formula & symmetry & case & method & remark & result & experiment \\
\hline
SnSi2 & I41/amd & - & GGA-PBE & - & average DOS within approximately ±0.2 eV of the Fermi level 0.326 states/eV per atom & - \\
M'-YTaO$_{4}$ & - & neutral native O interstitial (O$_{i}$), calculated in a cell of 24 atoms & HSE06@PBE & - & theoretical largest spacing between adjacent energy levels near the Fermi level 5.878 eV; theoretical HOMO-LUMO gap 5.878 eV & YTaO4 (P2/c): optical gap 5.1 eV (at an unstated temperature, from absorption and luminescence, on a powder) \\
Cd6SSe5 & R3 & neutral Cd vacancy (site 4 of 4), 24-atom cell, from the pure elements & DFT-LDA & doubtful: it includes the strain energy of another functional's geometry & formation enthalpy 3.75 eV & - \\
(11$\bar{2}$0) ordered In$_{0.5}$Ga$_{0.5}$As$_{0.5}$Sb$_{0.5}$ surface & P3m1 & 8.7 Å thick layer & PET-OMAD-S (machine-learned potential) & - & surface energy γ 0.31 J m-2 & - \\
ordered Sn$_{0.25}$Si$_{0.75}$O$_{2}$ & Cmmm & - & GGA-PBE & - & unit-cell parameter a 6.094 Å; lattice parameter b 6.290 Å; c-axis length 5.704 Å & - \\
TiO$_{2}$ & - & (110)-cut slab, about 12 Å thick, with selenium in place of the outermost oxygen & GGA-PBEsol & - & vacuum work function 4.39 eV & - \\
K4NaCl5 & I4/m & (001) surface, 12.3 Å film & HSE06@PBE & - & CBM depth below vacuum 1.02 eV & - \\
ordered MoSSe$_{0.25}$Te$_{0.75}$ & P3m1 & neutral vacant S site (Va$_{S}$) (site 2 of 4), calculated in a cell of 36 atoms & r²SCAN+D3(BJ) & - & theoretical HOMO-LUMO gap 0.000 eV & - \\